DFT results

| Formula | Space group | Case | Functional | Result | measured |
|---|---|---|---|---|---|
| rhombohedral SnGe | R-3m, rhombohedral | - | r²SCAN | lattice constant a 4.335 Å; lattice constant c 42.74 Å | - |
| trigonal Zr2Ni4ZnAl | P-3m1, trigonal | - | r²SCAN | lattice constant a 4.068 Å; lattice constant c 8.020 Å; density 7.361 g/cm³; mean distance to the nearest neighbour 2.502 Å; shortest distance between two atoms 2.444 Å | - |
| IrIn2 | - | film, in (110) orientation,, roughly 9 angstroms thick | PBEsol | lattice constant a 4.471 Å; lattice constant b 6.323 Å; mean distance to the nearest neighbour 2.687 Å; height between the outermost atoms 6.725 Å | - |
| Ba10Bi4O3 | I4/mmm | - | r²SCAN | lattice constant a 5.409 Å; lattice constant c 40.09 Å | - |
| Ru5Co | R32 | - | r²SCAN | lattice constant a 4.618 Å; lattice constant c 12.64 Å; density 12.04 g/cm³; mean distance to the nearest neighbour 2.605 Å; shortest distance between two atoms 2.603 Å | - |
| tetragonal Ta8Sn | I4/mmm, tetragonal | - | r²SCAN | lattice constant a 9.855 Å; lattice constant c 3.418 Å; density 15.67 g/cm³; mean distance to the nearest neighbour 2.843 Å; shortest distance between two atoms 2.792 Å | - |
| orthorhombic KNa2BO3 | Pmmn, orthorhombic | silver dopant on a sodium site, sublattice concentration 1/8 | r²SCAN | lattice constant a 5.573 Å; lattice constant b 6.053 Å; lattice constant c 5.553 Å; mean distance from the doped site to its 5 nearest neighbours 2.446 Å; change in volume per atom 1.087 % | - |
| YAlO3 | Pnma | Ir substituting for Al, 1 in 8 | HSE06 | lattice constant a 5.388 Å; lattice constant b 7.401 Å; lattice constant c 5.186 Å; mean distance from the doped site to its 6 nearest neighbours 2.036 Å; change in volume per atom 2.094 % | - |
| hexagonal ZrCrGe | P-62m, hexagonal | - | PBEsol | lattice constant a 6.750 Å; lattice constant c 3.661 Å; density 7.444 g/cm³; mean distance to the nearest neighbour 2.586 Å; shortest distance between two atoms 2.458 Å | - |
| orthorhombic MgCu2O3 | Pmmn, orthorhombic | bismuth dopant on a copper site, dopant: Bi, 6.25% | r²SCAN | lattice constant a 4.088 Å; lattice constant b 9.458 Å; lattice constant c 3.193 Å; mean distance from the doped site to its 4 nearest neighbours 2.242 Å; change in volume per atom 3.098 % | - |
| tetragonal In3Ga2Al2As7 | I-4m2, tetragonal | zinc dopant on an aluminum site, sublattice concentration 1/4 | r²SCAN | lattice constant a 4.130 Å; lattice constant c 41.18 Å; mean distance from the doped site to its 4 nearest neighbours 2.460 Å; change in volume per atom -0.205 % | - |
| tetragonal MgBi2O6 | P42/mnm, tetragonal | tantalum dopant on a bismuth site, sublattice concentration 1/8 | r²SCAN | lattice constant a 4.831 Å; lattice constant c 9.683 Å; mean distance from the doped site to its 6 nearest neighbours 2.000 Å; change in volume per atom -1.286 % | - |
| monoclinic Ga2S3 | Cc, monoclinic | bismuth dopant on a sulfur site (site 2 of 3), sublattice concentration 1/18 | r²SCAN | lattice constant a 11.39 Å; lattice constant b 6.560 Å; lattice constant c 7.031 Å; mean distance from the doped site to its 2 nearest neighbours 2.628 Å; change in volume per atom 3.156 % | - |
| rhombohedral Au2GeSb | R-3m, rhombohedral | - | r²SCAN | lattice constant a 3.961 Å; lattice constant c 18.65 Å; density 11.57 g/cm³; mean distance to the nearest neighbour 2.722 Å; shortest distance between two atoms 2.676 Å | - |
| orthorhombic MgPtPdAg | Pmmm, orthorhombic | - | r²SCAN | lattice constant a 3.850 Å; lattice constant b 4.012 Å; lattice constant c 4.084 Å | - |
| InGaAl2P4 | Amm2 | Pb substituting for In, 1 in 4 | r²SCAN | lattice constant a 3.948 Å; lattice constant b 7.955 Å; lattice constant c 11.19 Å; mean distance from the doped site to its 4 nearest neighbours 2.651 Å; change in volume per atom 1.204 % | - |
| cubic MgPd2Sb | Fm-3m, cubic | - | r²SCAN | lattice constant a 6.489 Å; density 8.725 g/cm³; mean distance to the nearest neighbour 2.810 Å; shortest distance between two atoms 2.810 Å | a = 6.452 Å (full Heusler (MnCu2Al type), 300 K, powder XRD) |
| HfZr5In4 | P4/mmm | - | r²SCAN | lattice constant a 3.151 Å; lattice constant c 22.42 Å; density 8.163 g/cm³; mean distance to the nearest neighbour 3.143 Å; shortest distance between two atoms 3.136 Å | - |
| tetragonal Hf5Te4 | I4/m, tetragonal | molybdenum dopant on a hafnium site (12-fold site), dopant: Mo, 6.67% | r²SCAN | lattice constant a 10.61 Å; lattice constant c 3.830 Å; mean distance from the doped site to its 12 nearest neighbours 3.041 Å; change in volume per atom -1.110 % | - |
| trigonal Nb2MoCN2 | P3m1, trigonal | hafnium dopant on a niobium site (next to 3 C and 3 N), sublattice concentration 1/8 | r²SCAN | lattice constant a 2.949 Å; lattice constant c 8.611 Å; mean distance from the doped site to its 6 nearest neighbours 2.290 Å; change in volume per atom 0.800 % | - |
| CdSbO3 | R3 | - | PBEsol | lattice constant a 5.665 Å; lattice constant c 14.57 Å | - |
| ZrMo3S5Te3 | P3m1 | - | r2SCAN+D3(BJ) | lattice constant a 3.347 Å; lattice constant c 26.19 Å | - |
| monoclinic ZrSi2O6 | C2/c, monoclinic | - | r²SCAN | lattice constant a 9.901 Å; lattice constant b 9.202 Å; lattice constant c 5.373 Å | - |
| beta-TaNO | P21/c, monoclinic | gallium dopant on a tantalum site, sublattice concentration 1/8 | HSE06 | lattice constant a 5.022 Å; lattice constant b 4.922 Å; lattice constant c 5.244 Å; mean distance from the doped site to its 7 nearest neighbours 2.131 Å; change in volume per atom 0.549 % | - |